DFT results

| formula | space group | system | theory | remark | workfunction [eV] | experimental value |
|---|---|---|---|---|---|---|
| rhombohedral Au₆AgSn₈ (10-11) | R-3 | d_slab = 13.1 Å | r²SCAN+SOC | - | 4.4 | - |
| hexagonal Hf₄GeC₂Bi (11-20) | P-6m2 | d_slab = 8.3 Å | PBEsol | - | 3.9 | - |
| rhombohedral SrMgZn₂ (11-20) | R-3m | d_slab = 4.6 Å | r2SCAN | - | 3.4 | - |
| Ba3Pd3Cu | - | (001) film, about 15 Å thick (on the ordered crystal's own axes), with Au for the outermost Pd | MS0 | - | 2.3 | - |
| trigonal VHfNbC₃ (11-20) | P3m1 | d_slab = 6.2 Å | HSE06 | - | 3.7 | - |
| orthorhombic TaSe₂ (tantalum diselenide) | Cmce | nanosheet, number of layers: 1 | r²SCAN+D3(BJ) | - | 5.5 | TaSe2 (P63/mmc): work function 5.5 eV (film, 4 layers, in-situ ultraviolet photoemission) |
| tetragonal Mg₅La₂Y (1 1 0) | I4/mmm | d_slab = 12.9 Å | MS-PBEl | - | 3.2 | - |
| orthorhombic NbRhAs₂ (1 0 0) | Pnma | d_slab = 8.5 Å | PBEsol | - | 4.7 | - |
| monoclinic YbH₂O₂Cl (0 1 0) | P2₁/m | d_slab = 3.5 Å | PBEsol | - | 6.4 | - |
| V4SiSb2 | I4/mcm | (101) surface, 6.3 Å film | HSE06 | - | 4.2 | - |
| tetragonal Sc₃RhNi₂ (1 0 1) | P4/mmm | d_slab = 9.0 Å | PBEsol | - | 3.6 | - |
| tetragonal NiAu (0 0 1) | P4/nmm | d_slab = 13.9 Å | r²SCAN+rVV10 | doubtful | 5.0 | - |